First-principles data

| formula | space group | case | functional | result | experiment |
|---|---|---|---|---|---|
| Er$_2$TeSe$_2$ | Immm, #71 | (010) facet | r²SCAN+rVV10 | surface energy γ 0.5 J m-2 | - |
| SbSiTe₃ | R-3 | - | r²SCAN+D4 | magnetization M 0.0 Bohr magnetons per atom | - |
| Na$_2$Nb$_4$O$_5$Cl$_2$ | I4/mmm, #139 | - | r2SCAN | magnetization M 0.0 Bohr magnetons per atom | - |
| LaRhO3 | Pnma | - | PBEsol | enthalpy of formation -2.2 eV atom⁻¹ | - |
| niobium aluminum carbide Nb$_4$AlC$_2$ | Cmcm, #63 | - | r2SCAN | enthalpy of formation -0.6 eV atom⁻¹ | - |
| Ir-Pt compound Ir$_5$Pt$_2$ | R-3m, #166 | (0001) facet | r2SCAN | surface energy γ 1.5 J m-2 | - |
| magnesium beryllium nitride Mg$_7$Be$_{16}$N$_{15}$ | P-31m, #162 | - | r2SCAN | V/N 8 Å3/atom | - |
| zirconium tantalum oxide ZrTa$_2$O$_7$ | C2/c, #15 | - | r2SCAN | mass density 7.63 g/cm3; energy relative to competing phases 19 meV/atom; atomisation energy per atom 7.42 eV atom⁻¹ | - |
| Ti$_2$TaC$_2$N | P6$_3$/mmc, #194 | - | r2SCAN | compression modulus 297 GPa | - |
| lead sulfide PbS | P2$_1$/c, #14 | - | a learned potential, on slabs that it relaxed and DFT didn't | average surface energy of the equilibrium crystal shape from slabs relaxed with a machine-learned potential rather than DFT 0.33 J m-2; area fraction of the dominant facet family in the Wulff shape (MLIP-relaxed slabs, no DFT relaxation) 44 %; flatness of the equilibrium crystal shape from slabs relaxed with a machine-learning potential rather than DFT 1.76; Wulff shape elongation (MLIP-relaxed slabs, no DFT relaxation) 1.03; equilibrium morphology sphericity (slabs optimised by ML potential, not by DFT) 0.87 | - |
| Sb$_2$O$_3$ | Pccn, #56 | - | HSE06 | theoretical bandgap energy 3.2 eV | band gap = 3.32 eV (powder, UV-Vis diffuse reflectance) |
| Sr4HfTi2O10 | Cmce | - | HSE06 | enthalpy of formation -3.3 eV atom⁻¹ | - |
| MgTi$_2$CON | P4/nmm, #129 | - | r2SCAN | magnetization M 0.0 Bohr magnetons per atom | - |
| Mg$_5$O$_4$Te | P-42$_1$m, #113 | - | G₀W₀@r²SCAN, before the exciton | theoretical G₀W₀ quasiparticle gap (excitonic effects neglected) 3.25 eV | - |
| lanthanum telluride La$_4$Te$_3$ | I-43d, #220 | - | r²SCAN+rVV10 | compression modulus 63 GPa | - |
| Zr2Ti3Si4 | Pnma | - | r2SCAN | mass density 4.99 g/cm3; energy relative to competing phases 5 meV/atom; atomisation energy per atom 5.86 eV atom⁻¹; electronic density of states at the Fermi level N(E$_F$) 0.50 per eV per atom | - |